When GdScS3 (Pnma) is calculated with r²SCAN (remark: the magnetic order is undecided), the maximum local moment m_max is 6.97 Bohr magnetons, the spontaneous magnetization is 0.00 T and the ferromagnetic stabilization energy relative to the lowest competing magnetic order is 0.0 meV per magnetic atom.

When copper dissolved at low concentration in ScHfN2 (R-3m) is calculated with r²SCAN, the enthalpy of dissolution per Cu atom is 1.70 eV, the heat of solution of copper at its solubility limit is 1.70 eV, the V(cell with one Cu solute) − V(pristine cell) is 0.0 Å³ and the heat of solution at saturation minus that from the element is 0.00 eV.

We ran r²SCAN on Co3Pb5Si (C2/m) and found that its atomic volume is 22.3 Å³/atom.

When Ti2Pd5Pt5 (C2/m) is calculated with r²SCAN, the formation enthalpy is -0.60 eV per atom.

When As on Sn's site in Sn2O3 (R-3) is calculated with the study of a defect in HSE06 (with r²SCAN+rVV10's lattice and size correction), the HSE06 donor charge transition level below the conduction band minimum is 1.48 eV, the HSE06 acceptor ionisation energy of the defect, measured from the top of the valence band is 1.76 eV and the ionisation energy of the defect's deepest level with respect to the nearer band edge (HSE06) is 1.48 eV.

We ran r²SCAN on Dy3Co3Cu (Cmcm) (remark: 4f moments left out) and found that its maximum local moment m_max is 1.44 Bohr magnetons, its spontaneous magnetization is 0.00 T, its absolute DOS spin polarization at EF is 0.00 % and its ferromagnetic stabilization energy relative to the lowest competing magnetic order is -46 meV per magnetic atom.

When Ni3P2 (C2/m) is calculated with r²SCAN, the shear modulus is 70 GPa and the modulus of elasticity is 185 GPa.

We ran a search for hops corrected in HSE06 (with a learned potential, which alone relaxed some or all structures) on Gd2Si2O7 (P2_1/c) (ion: H, by: interstitial, directions: 1) and found that its lowest barrier to long-range interstitial H migration with the HSE06 hybrid functional is 1.06 eV.

We ran r²SCAN on the (10-14) surface of LiBe4P3 (R-3m) and found that its surface energy γ is 0.55 J m⁻².

We ran r²SCAN on Er2Zr3Sn4 (10-10) (P6_3/mcm) and found that its surface energy γ is 1.31 J m⁻².

We ran r²SCAN on CuBe2GaTe4 (I-4) and found that its magnetization M is 0.00 μB/atom.

We ran an optimally tuned hybrid (PBE-based) on chalcopyrite CuAlSe2 and found that its tuned fraction of short-range exact exchange is 27.3 % and its spread of the Wannier function used for tuning is 3.36 Å².

We ran band alignment (HSE06, as a correction to r²SCAN) on the (0001) surface of ilmenite-type MgSnO3 (R-3) and found that its HSE06 conduction band offset relative to InP is 1.78 eV, its HSE06 valence band offset (hole barrier) from InP is 1.38 eV and its lower of the electron and hole barriers from InP (HSE06, most stable facet) is 1.38 eV.

When MnFe4Si3 (alloy, P63/mcm) is measured, the saturation moment per atom is 0.9523 μB (20 K, vibrating-sample magnetometry). We ran r²SCAN on MnFe4Si3 (Amm2) (remark: the magnetic order is undecided) and found that its magnetization M is 1.31 μB/atom.

We ran r²SCAN on Nb3Zn3N (100) (Fd-3m) and found that its surface energy γ is 2.46 J m⁻².

When AgCuZnSiTeS3 (P1) is calculated with HSE, the calculated VBM–CBM gap is 2.32 eV.